DFT results

KYTi<sub>2</sub>O<sub>6</sub> (space group P4/mmm, No. 123) was studied in DFT (r2SCAN), where its energy of formation equals -3.3 eV/atom.

Within PBE0, alpha-quartz SiO2 (space group P3221) is found to have a calculated smallest direct gap of 8.727 eV. When SiO2 (P42/mnm) is measured, the optical gap is 8.75 eV (single crystal, 290 K, optical absorption threshold).

WHf3O8 (space group P2/m) was studied in DFT (r2SCAN), where its density equals 9.630 g/cm³, its mean distance to the nearest neighbour equals 2.050 Å, its lattice constant a equals 4.828 Å, its lattice constant b equals 3.149 Å, its lattice constant c equals 9.610 Å and its β of the conventional cell equals 90.52 °.

Within PET-OMat-S (machine-learned potential), Ag<sub>3</sub>Cu<sub>3</sub>In<sub>2</sub> (space group Pm, No. 6) (remark: without LO-TO splitting) is found to have a top optical phonon of 179 cm-1.

Within DFT (PBEsol), BST50 (BaSrTi<sub>2</sub>O<sub>6</sub>) (space group P4/mmm, No. 123) is found to have a mean electron mass of 0.56 m_e.

A-type yttria (space group P-3m1, No. 164) was studied in LAK, where its volume equals 14 Å³/atom. Measurements on Y2O3 (Ia-3) find a volume of 14.91 Å³/atom (diffraction).

NaCl-type indium monotelluride (+0.5% biaxial strain in the (001) plane) was studied in SevenNet-0 (machine-learned potential) (remark: without LO-TO splitting), where its top optical phonon equals 54 cm-1.

Within PET-OMat-S (machine-learned potential), rock-salt GeS (space group Fm-3m) is found to have a longitudinal speed of sound in a polycrystal of 5.130 km/s, a transverse speed of sound in a polycrystal of 2.941 km/s and an elastic Debye temperature of 357.8 K.